crystal & space group & case & theory & remark & result & measured \\
\hline
ordered Sn$_{0.5}$Si$_{0.5}$O$_2$ & P2 & - & PBE & - & harmonic average of the effective mass of holes over crystal directions 5.896 m_e & - \\
BaLaFe2O6 & R32 & - & HSE06 & - & highest spin magnetic moment among all atomic sites 3.749 μB & - \\
RuRhNi2Al4 & R-3m & - & r2SCAN & - & near-Fermi-level density of states (DOS, window half-width ≈ 0.2 eV) 0.508 states/eV per atom & - \\
CCrHfN & R3m & - & rev-vdW-DF2 & doubtful: it includes the strain energy of another functional's geometry & formation energy from the elements -0.85 eV atom⁻¹ & - \\
ordered MgS$_{0.5}$Se$_{0.5}$ & P-4m2 & under biaxial strain of +2% in the (001) plane & PBE & - & avg. in-plane stress (+ = tension) 0.818 GPa & - \\
aluminum bismuth iron oxide AlBi2FeO6 & R3 & - & PBE & - & total magnetic moment per atom 0.50 μB/atom & - \\
W3MoSe8 & Pmm2 & +1.6% uniaxial strain along [100], other dimensions held & HSE06@PBE & - & calculated band-gap energy 1.34 eV & - \\
O$_2$Si & P1 & - & PBE & - & atomic volume 17.5 Å^3/atom & volume = 14.74 Å³/atom (diffraction) \\